IrBi2 (space group P21/c) was studied in MACE-MPA-0 (machine-learned potential), where its formation energy from the elements equals -0.04 eV per atom.
Within DFT-PBEsol, a nanosheet of SnZrS4 (+1% in-plane biaxial strain) is found to have a calculated smallest direct gap of 0.791 eV.
W3SO12 (space group Pmmm, orthorhombic) was studied in DFT-PBEsol, where its electronic DOS in a window of about ±0.4 eV centered on the Fermi energy equals 0.213 states/eV per atom.
β-quartz SiO2 (under uniaxial strain of +1% in the [1-100] direction) was studied in DFT-r2SCAN, where its strain averaged over the two transverse directions equals -0.326 %.
HfTa2O6 (space group P-3m1) was studied in MACE-MPA-0 (machine-learned potential) (remark: doubtful: it relaxed to a cell whose proportions differ from the given one's by over 8%; without LO-TO splitting), where its maximum zone-center phonon frequency (no LO-TO splitting) equals 522 cm^-1.
TiSiO4 (space group P63mc, hexagonal) (biaxially strained by +1% in the (0001) plane, cell otherwise fixed) was studied in DFT-PBEsol, where its mean nearest-neighbor separation equals 1.671 Å, its shortest bond length from O to its first coordination sphere equals 1.644 Å and its longest O bond length in the first coordination shell equals 1.814 Å.
Within DFT-PBE, a nanosheet of VSSe (+0.5% in-plane biaxial strain) is found to have an electronic DOS in a window of about ±0.2 eV centered on the Fermi energy of 0.569 states/eV per atom, a degree of spin polarisation around EF of -3.02 %, a max. atomic spin moment ms of 0.517 μB, an energy relative to the unstrained structure of 0.284 meV/atom and a mean in-plane 2D stress (positive = tensile) of 0.402 N/m.
BiSbSeTe2 (space group C2/m) (+1.6% biaxial strain in the (100) plane, other dimensions held) was studied in PET-OMAD-S+D3(BJ) (machine-learned potential), where its energy relative to the unstrained structure equals 4.256 meV/atom and its direction-averaged in-plane stress σip (positive for tension) equals 1.440 GPa.
Within DFT-PBE, anatase HfO2 (space group I41/amd, tetragonal) is found to have a V/N of 14.1 Å³/atom. When HfO2 (P21/c) is measured, the volume is 11.53 Å³/atom (diffraction).
Within PW91, MgCdAsCl (space group P-6m2) is found to have a formation energy from the elements of -0.74 eV per atom.
A sheet of VSeTe was studied in MACE-MPA-0 (machine-learned potential), where its wavenumber of the lowest-lying optical phonon at the Brillouin zone centre (negative if imaginary) equals 95.45 cm^-1.
YAgNF (space group P3m1, trigonal) was studied in PBE+D3(BJ), where its formation energy from the elements equals -0.98 eV per atom.